Computed values

BaCaTi2O6 (P4mm)
functional: PW91
remark: doubtful
electron effective mass m*: 0.62 mₑ

CaAl2HfO6 (Imm2)
functional: PBEsol
calculated bandgap: 4.1 eV

GeGa$_{2}$Sb$_{2}$Te$_{7}$ (P-3m1, #164)
functional: rev-vdW-DF2
calculated bandgap: 0.0 eV

HT-lithium cobaltate, +1% (0001) biaxial strain
functional: HSE06
calculated E$_{g}$ (direct): 4.080 eV

TiRhAl$_{2}$ (I4/mmm, #139), on the lattice of TiCoAl2
functional: WC
density of states N(E) averaged over approximately E$_{F}$ ± 0.2 eV: 0.787 states/eV per atom
Fermi velocity averaged over the Fermi surface: 2.390 10⁵ m/s
spin polarization near E$_{F}$: 73.88 %
largest single-site spin moment (m$_{max}$): 0.902 μB

In$_{3}$Ag$_{5}$S$_{4}$ (Cm, #8)
functional: PBEsol
ΔE$_{f}$: 0.0 eV atom⁻¹

NbWO4 (Pmn21)
functional: PBEsol
density of states N(E) averaged over approximately E$_{F}$ ± 0.4 eV: 0.426 states/eV per atom

LaYPt$_{4}$Ga$_{4}$ (P4mm, #99), +2% biaxial strain in the (001) plane, other dimensions held
functional: r2SCAN
remark: doubtful
N(E$_{F}$): 0.604 states/eV per atom

MnFe$_{2}$Pt$_{2}$Ni$_{7}$ (Pmmm, #47), +1% uniaxial strain along [001]
functional: PET-OMat-S (machine-learned potential)
E$_{strain}$: 0.566 meV/atom
uniaxial stress (+ tensile, − compressive): 1.528 GPa

KZnLaH$_{6}$ (P3m1, #156), +4.5% shear strain between [0001] and [1-100]
functional: PET-MAD-S 1.6 (machine-learned potential)
E$_{strain}$: 3.291 meV/atom
shearing stress: 2.012 GPa

cubic SrSnO$_{3}$
functional: r2SCAN0
calculated bandgap: 3.9 eV
measured: SrSnO3 (Pnma): band gap 4.1 eV

EuTe (Fm-3m, #225)
functional: WC
remark: doubtful
density of states N(E) averaged over approximately E$_{F}$ ± 0.2 eV: 0.526 states/eV per atom
spin polarization near E$_{F}$: 83.20 %

Sr$_{3}$NbRu$_{2}$O$_{9}$ (Cmmm, #65), -2% biaxial strain in the (001) plane
functional: revPBE
net magnetic moment μ: 0.2 Bohr magnetons per atom

CuInS$_{2}$ (R-3m, #166)
functional: SevenNet-l3i5 (machine-learned potential)
cell volume per atom: 18 Å³/atom
measured: CuInS2 (I-42d): volume 21.04 Å³/atom (diffraction)

SnC (F-43m), on the lattice of TiC
functional: optB88-vdW
Poisson's ratio ν$_{H}$ in the Hill approximation: 0.344
speed of sound (longitudinal, polycrystalline): 7.226 km/s
aggregate shear-wave velocity V$_{S}$: 3.527 km/s
Debye temperature derived from elastic moduli: 498.9 K

InGa$_{2}$BP$_{4}$ (P3m1, #156), P3m1 order with 20% unlike pairs
functional: PBE
cell volume per atom: 20 Å³/atom